compound & space group & experiment & functional & calculated band gap [eV] \\
\hline
TeSeBr & P-1 & - & r²SCAN+rVV10 & 0.0 \\
Sr22Nb10O47 & P1 & - & r²SCANh & 4.0 \\
CsLiZnO2 & I-4m2 & - & DD-r²SCANH with spin-orbit coupling & 5.6 \\
YAlO3 & Pnma & - & PBE0 & 8.2 \\
Ag2MgSiSe4 & Pc & - & r²SCAN & 1.8 \\
AgCd2GaS4 & Pmn2_1 & optical gap 2.15 eV (orthorhombic, 300 K) & DD-RSH-CAM with spin-orbit coupling & 2.8 \\
BiSb7Te12 & C2/m & - & HSE & 0.5 \\
gamma-CuBr & F-43m & band gap 2.94 eV (cubic, 300 K, direct) & DD-r²SCANH with spin-orbit coupling & 2.6 \\
Na2CdSnS4 & I-4 & - & HSEsol & 3.0 \\
NaCu3O2 & Ibam & - & HSE & 2.3 \\
Li3CuNb4O12 & P1 & - & r²SCAN & 1.4 \\
wolframite-type GaTaO4 & - & band gap 4.61 eV (powder, diffuse reflectance) & HSE & 5.2 \\
SrZnSbF & P4/nmm & - & HSE & 0.6 \\
Si2BP & I-42d & - & HSE & 0.9 \\
Cu2MgSnS4 & P-42m & Cu2MgSnS4 (I-42m): band gap 1.6 eV & r²SCAN & 0.3 \\
La3SbSe2 & Immm & - & r²SCAN & 0.0 \\